## Ta$_{2}$Mg$_{4}$Se$_{9}$ [#165]
SevenNet-0 (machine-learned potential) results
elastic stiffness constant C$_{44}$: 10.49 GPa
VRH Poisson's ratio: 0.370
polycrystalline longitudinal sound velocity: 3.568 km/s
polycrystalline shear wave velocity: 1.620 km/s
Debye temperature from elastic constants: 189.8 K

## β-disodium disulfide, at p = 4 GPa
GGA-PBE results
average electron effective mass: 0.54 mₑ

## tetragonal rutile tin(IV) oxide, (001) biaxial strain, ε = +3%
MACE-MPA-0 (machine-learned potential) results
strain energy per atom: 17.37 meV atom⁻¹
avg. in-plane stress (+ = tension): 7.053 GPa

## 3R-CuLaO$_{2}$
MACE-MPA-0 (machine-learned potential) results
mean atomic volume: 18.4 A^3/atom
expt.: volume = 18.10 Å³/atom (diffraction)

## GaB$_{2}$N$_{2}$As [#156], at p = 5 GPa
PET-OMat-S (machine-learned potential) results
mean atomic volume: 10.3 A^3/atom

## AlCuNF [#156]
WC results
formation energy per atom: -1.39 eV per atom

## ScCuZr2O6 [I-42m]
SevenNet-l3i5 (machine-learned potential) results
remark: without LO-TO splitting
maximum zone-center phonon frequency (no LO-TO splitting): 799 1/cm

## Ti3Mo3C4Si2 [P3m1]
DFT-LDA results
remark: doubtful: it includes the strain energy of another functional's geometry
formation energy per atom: -0.55 eV per atom

## Cs$_{2}$FBr [#225]
WC results
remark: doubtful: the cell is unstable against strain in DFT
elastic stiffness constant C$_{11}$: 36.34 GPa
elastic stiffness constant C$_{12}$: 5.13 GPa
elastic stiffness constant C$_{44}$: -37.60 GPa

## TiFe$_{2}$SrO$_{6}$ [#123]
HSE06 hybrid DFT results
magnetic moment: 1.00 μB per atom

## WFe$_{3}$Sb$_{4}$ [#10]
MACE-MPA-0 (machine-learned potential) results
K$_{0}$: 104 GPa

## ReMo$_{2}$S$_{6}$, freestanding sheet
GGA-PBEsol results
average distance from each atom to its closest neighbor: 2.372 angstrom
out-of-plane distance between the outermost atoms: 3.152 angstrom
unit-cell parameter a: 3.128 angstrom
cell length b: 16.52 angstrom
mean distance d$_{avg}$ of the 6 nearest atoms from the Mo site: 2.397 angstrom